CoCN2 (cobalt carbodiimide) (P6_3/mmc) / DFT (r2SCAN) / lattice constant a: 2.989 angstrom / c-axis lattice parameter: 9.144 angstrom / density ρ: 4.646 g/cc / avg. NN distance rNN: 1.430 angstrom / shortest center-to-vertex distance in the Co coordination polyhedron: 2.022 angstrom / first-shell Co bond distance (max.): 2.022 angstrom
Nb4CuIn (I422) / DFT (r2SCAN) (remark: without LO-TO splitting) / highest phonon wavenumber at q = 0 (without LO–TO splitting): 279 cm^-1
Y4GePTe2 (P2/m) / DFT (r2SCAN) / formation energy per atom: -1.64 eV per atom
Ta3In (Pm-3n) / hybrid DFT (HSE06) / average volume per atom: 18.6 A^3/atom
CdHgSe2 (P3m1) / SOGGA11 / lowest optical-branch frequency at the BZ center (negative for an imaginary mode): 24.69 cm^-1
ZnLa3O (Pm-3m) / hybrid DFT (HSE06) / Voigt–Reuss–Hill shear modulus: 35.80 GPa / Young's modulus (Voigt–Reuss–Hill average): 90.44 GPa / stiffness matrix element C11: 120.8 GPa / stiffness matrix element C12: 35.05 GPa / stiffness matrix element C44: 31.73 GPa / Poisson's ratio νH in the Hill approximation: 0.263
CaHfGeO5 (C2/c), +3% (001) biaxial strain, out-of-plane dimension fixed / DFT (PBEsol) / calculated energy band gap: 3.45 eV
CsAgMgTe2 (I-4m2), +3% [100] uniaxial strain / DFT (r2SCAN) / static dielectric constant: 10.0
Ta4Si3Ge (C2/m) / optB86b-vdW / density of states within about 0.2 eV of the Fermi energy: 0.389 states/eV per atom
Mg2CuIn (Cmmm) / DFT (PBEsol) / density of states within about 0.2 eV of the Fermi energy: 0.289 states/eV per atom / average electron speed at the Fermi level: 10.13 10⁵ m/s / Drude plasma energy ħω_p averaged over directions: 7.962 eV / direction-averaged resistivity scaling figure of merit (ρ0λ): 9.367 10⁻¹⁶ Ω m²
ZrSn3S7Se (P3m1) / HSE06+D3(BJ) / average volume per atom: 22.0 A^3/atom
NaLiTa2S4 (P-3m1), biaxial ε∥ = -1.5%, (0001) plane / LDA+SOC / average volume per atom: 15.5 A^3/atom
RhPtZnCd (Pmmm), at the lattice parameters of RhPtZnIn / hybrid DFT (HSE06) (remark: doubtful) / average electron speed at the Fermi level: 6.810 10⁵ m/s
AsF4 (P1), at 3 GPa / G0W0+BSE / binding energy of the first direct exciton: 2.976 eV / optical gap (lowest bright exciton): 6.206 eV / refractive index at λ = 589 nm from the Bethe–Salpeter equation: 1.591
Sr4ZnMg (P4/mmm) / MACE-MPA-0 (machine-learned potential) / average volume per atom: 40.1 A^3/atom
D022 vanadium trialuminide, biaxial ε∥ = +1%, (110) plane / DFT (PBEsol) / lowest optical-branch frequency at the BZ center (negative for an imaginary mode): 213.5 cm^-1
Fr2BaPbF6 (R3) / DFT (r2SCAN) (remark: doubtful) / directionally averaged hole effective mass (harmonic mean): 1.189 m_e
Nb6Mo4CoRu (I4/mmm) / hybrid DFT (HSE06) / average volume per atom: 16.1 A^3/atom
kesterite CZGS (I-4), +3% (100) biaxial strain, out-of-plane dimension fixed / DD-PBE0+SOC / calculated energy band gap: 1.42 eV [measured: unstrained Cu2ZnGeS4 (I-4): band gap 2.07 eV (300 K, optical transmission)]
Ta3NbAu (Cm) / DFT (PBEsol) / polycrystalline P-wave velocity: 4.289 km s⁻¹ / transverse elastic wave velocity in the polycrystal: 2.025 km s⁻¹ / ΘD (elastic): 261.3 K
AgNCO (Cmcm) / HSE06+D3(BJ) / formation energy per atom: 0.46 eV per atom
KAuS2 (P4/mbm) / PET-OMat-S (machine-learned potential) / compression modulus: 26 GPa
Pb3ZnSe2Te2 (R-3m) / rev-vdW-DF2 / formation energy per atom: -0.43 eV per atom
MoCoP (P-62m) / SOGGA / average volume per atom: 11.7 A^3/atom